At the r2SCAN level, NbVCo₁₀ (C2/m) (remark: doubtful) shows a computed Eg of 0.00 eV. According to PBEsol, AgAl₄Si (I4₁/amd) has a formation energy from the elements of 0.03 eV atom⁻¹. According to HSE12, CrRh (P4/mmm) (remark: without LO-TO splitting) has a highest optical phonon frequency at Γ of 225 cm^-1. According to optB88-vdW, Ta₂V₂GeSi (P4mm) has a volume of 15.1 A^3/atom. At the PBEsol level, SnPbSi₂O₈ (P2/m) shows a lowest Γ-point phonon frequency excluding acoustic modes (imaginary reported as negative) of 98.97 cm^-1. At the DD-RSH-CAM level, In₂GaAlAs₂P₂ (Cm) shows a computed Eg of 1.59 eV. According to r2SCAN, Ga4PAs3 (P3m1) has a formation energy from the elements of -0.46 eV atom⁻¹. According to PET-MAD-S 1.6 (machine-learned potential), chalcopyrite CuInS₂ (I-42d) has a volume of 21.2 A^3/atom. Experimentally, it has a volume of 21.22 Å³/atom (diffraction). At the HSE06 level, Co2AgAl (P3m1) shows a magnetic moment per atom of 1.03 μB/atom. According to rVV10, HfZrS2Se2 (Cm) (+3% uniaxial strain along [010], other dimensions held) (remark: without LO-TO splitting) has a highest optical phonon frequency at Γ of 282 cm^-1. According to PBEsol, Ga₂Te₃ (P2₁/m) has a formation energy from the elements of -0.21 eV atom⁻¹. In the lab, Ga2Te3 (α, F-43m) shows a formation enthalpy of -239 kJ/mol. According to MS0, CaZrSb₂ (R3m) has a computed Eg of 0.00 eV. According to DD-PBE0, ordered Al₀.₅Ga₀.₅S (Cm) has a computed Eg of 2.83 eV. According to r2SCAN, chalcopyrite CdGeP₂ (I-42d) has a volume of 22.5 A^3/atom. When it is measured, the volume is 22.15 Å³/atom (diffraction). According to rSCAN, MoAlB₄ (P6/mmm) has a density of states N(E) averaged over approximately EF ± 0.2 eV of 0.369 states/eV per atom. At the PBEsol level, Lu2TeS (R-3m) shows a formation energy from the elements of -1.57 eV atom⁻¹. According to HSE06, ScHfMo4 (F-43m) (at 5 GPa) has a computed Eg of 0.00 eV. At the LDA level, TiWCN (I4₁md) (remark: doubtful: it includes the strain energy of another functional's geometry) shows a formation energy from the elements of -0.90 eV atom⁻¹. At the r2SCAN level, Mg4IrPtAl2 (P-6m2) shows a cell length a of 4.325 angstrom, a unit-cell edge length c of 8.686 angstrom, a ρ_calc of 6.356 g cm⁻³ and a mean distance to the closest neighbouring atom of 2.676 angstrom. At the WC level, Pt₂CuLi (Pmmm) shows a volume of 13.4 A^3/atom. At the PET-OMat-S (machine-learned potential) level, Sc2Se3 (Immm) shows a formation energy from the elements of -1.68 eV atom⁻¹. At the HISS+SOC level, CsHS (P21/m) (on the lattice of RbHS) shows a computed Eg of 4.76 eV. According to PBEsol, ZrSn₂CuN (P4/mmm) has an elastic stiffness coefficient c11 of 130.7 GPa, an elastic stiffness coefficient c12 of 71.96 GPa, an elastic stiffness coefficient c13 of 49.11 GPa, an elastic stiffness coefficient c33 of 332.5 GPa and an elastic stiffness coefficient c44 of -10.10 GPa. At the MN12-SX level, PdGa₂S₄ (C2/m) shows a computed Eg of 0.00 eV. At the GW (G0W0@HSE06) level, BaSnTeO6 (P-6c2) shows a computed minimum direct energy gap of 5.892 eV. At the PET-OMAD-S (machine-learned potential) level, HfNb₃V₂N₆ (P3m1) shows a compression modulus of 293 GPa. According to PBEsol, Y3Ni2CuAl3 (P-62m) has a lowest Γ-point phonon frequency excluding acoustic modes (imaginary reported as negative) of 118.2 cm^-1, a phonon-limited in-plane resistivity ρab at 300 K of 50.63 uOhm cm, a phonon-limited electrical resistivity ρc at 300 K of 18.09 uOhm cm, an electron-phonon coupling parameter of 0.408 and an electronic mean free path at T = 300 K of 4.736 nm. According to PBEsol, Ag₂TlPO₄ (I-42m) (remark: without LO-TO splitting) has a highest optical phonon frequency at Γ of 938 cm^-1. According to LDA, Zr₅W (C2/m) has a density of states N(E) averaged over approximately EF ± 0.2 eV of 1.364 states/eV per atom. According to HISS, Zn₄CuSi (P4/mmm) has a volume of 16.3 A^3/atom. According to r2SCAN, Cs₂NaLiTeSe (I2₁2₁2₁) has a hole conductivity effective mass (directional harmonic mean) of 0.981 m₀, a max. Γ phonon freq. (computed cell) of 269.8 cm^-1 and a mixing energy relative to Cs₂NaLiTe₂ and Cs₂NaLiSe₂ in the P-4m2 structure of 11.47 meV per atom. At the BEEF-vdW level, MgCd₂Hg₂S₅ (R3m) shows a volume of 26.4 A^3/atom.